According to PW91, NaBiHf2O6 (space group P4mm) (remark: doubtful: it includes the strain energy of another functional's geometry) has a ΔEf of -2.6 eV/atom.

At the PBE+D3(BJ) level, ZrSnSSe3 (space group P3m1) (+1% biaxial strain in the (0001) plane) shows a cell parameter a of 3.797 Å, a unit-cell edge length c of 11.91 Å, a density of 5.349 g/cm3, an average nearest-neighbor distance ⟨dNN⟩ of 2.670 Å, a smallest first-neighbour distance of selenium of 2.717 Å and a longest Se bond length in the first coordination shell of 2.718 Å.

According to r2SCAN+rVV10, TiCoNiSi6 (space group P3m1) has a calculated energy band gap of 0.0 eV.

According to DFT-PBE, Pb2NbZrO6 (space group Fm-3m) has a min. optical phonon freq. at Γ (imag. as negative) of -102.2 cm⁻¹.

At the DFT (LDA) level, WMo3Se2Te6 (space group P3m1) shows a calculated energy band gap of 0.6 eV.

At the DFT-PBEsol level, Ge3SiO8 (space group C2/m) (+0.75% shear strain between [100] and [010]) shows a hole eff. mass (directional harmonic avg.) of 1.276 mₑ, a strain energy of 0.254 meV atom⁻¹ and a shearing stress (τ) of 1.208 GPa.

According to DFT-PBEsol, Hf2Ti2AlN3 (space group P-3m1) (at 8 GPa) has a volume of 12 Å^3/atom.

At the MACE-MPA-0 (machine-learned potential) level, SiSn (space group R3m) (-1.5% uniaxial strain along [11-20]) shows a volume of 27 Å^3/atom.

At the MACE-MPA-0 (machine-learned potential) level, ScN (space group P6_3/mmc) shows a volume of 13 Å^3/atom. Experiment gives ScN (Fm-3m) a volume of 10.94 Å³/atom (diffraction).

According to DFT-PBEsol, YHf2TaO8 (space group I-4) has a ΔEf of -3.5 eV/atom.

According to PET-OMAD-S+D3(BJ) (machine-learned potential), GaAl2Sb3 (space group P3m1) (+0.8% biaxial strain in the (10-10) plane) has a volume of 28 Å^3/atom.

At the DFT-PBE level, In2AlGaO6 (space group R3) shows a calculated direct band gap of 2.341 eV.

According to DFT-PBE, Sc2CuGeN4 (space group P-6m2) (on the lattice of Sc2CuSiN4) has an average DOS within approximately ±0.2 eV of the Fermi level of 0.431 states/eV per atom.

At the DFT (LDA) level, CoSe (space group P6_3/mmc) (remark: doubtful) shows an average Fermi velocity of 3.269 10⁵ m/s.

According to rev-vdW-DF2, ε-Hf3N2 (+2% biaxial strain in the (0001) plane) has an average DOS within approximately ±0.2 eV of the Fermi level of 0.305 states/eV per atom, a strain energy of 14.69 meV atom⁻¹ and an average in-plane stress (tensile positive) of 8.235 GPa.

According to GW (G₀W₀@LDA), lonsdaleite (C) (space group P6_3/mmc) (-4.5% biaxial strain in the (10-10) plane) has a calculated energy band gap of 4.3 eV. Experiment gives unstrained C (phase not stated) a band gap of 5.5 eV (indirect).